Simulation summary

Crystal, Space group, Case, Method, Remark, Result, observed
GeBi2Se2Te2, I-4m2, -, r²SCAN, -, ρ 7.126 g cm⁻³; average nearest-neighbor distance ⟨d_NN⟩ 2.921 Å; length of lattice vector a 6.050 Å; c 11.51 Å; average distance from the Bi site to its 6 nearest neighbors 3.034 Å, -
LaTaO4, Cmc21, +2.4% shear strain between [100] and [010], PBE, -, average nearest-neighbor distance ⟨d_NN⟩ 2.037 Å; shortest La–neighbor distance in the first coordination shell 2.387 Å; largest La–ligand distance in the first coordination shell 3.100 Å, -
PdNiSi, P3m1, uniaxial strain ∥ [1-100]: +1%, PBEsol, -, DOS within ~0.2 eV of E_F 0.503 states/eV per atom; E_strain 0.424 meV/atom, -
InAlPSb, Pmm2, "under uniaxial strain of +2.4% in the [001] direction, other dimensions fixed", PET-OMat-S (machine-learned potential), without LO-TO splitting, maximum zone-center phonon frequency (no LO-TO splitting) 339 cm-1, -
rock-salt TiN, -, "under uniaxial strain of +2% in the [001] direction, other dimensions fixed", PBE, -, average nearest-neighbor distance ⟨d_NN⟩ 2.124 Å; shortest N–neighbor distance in the first coordination shell 2.124 Å; largest N–ligand distance in the first coordination shell 2.166 Å, -
Y2TaAsO8, Cm, -, MACE-MPA-0 (machine-learned potential), -, average volume per atom 12.5 A^3/atom, -
La2Ag2Ge3O10, I4/mmm, -, LDA, doubtful, directionally averaged hole effective mass (harmonic mean) 1.616 m₀, -
simple cubic Bi, Pm-3m, -, PBEsol, -, average volume per atom 33.5 A^3/atom, "Bi (R-3m): volume 34.99 Å³/atom (4 K, diffraction)"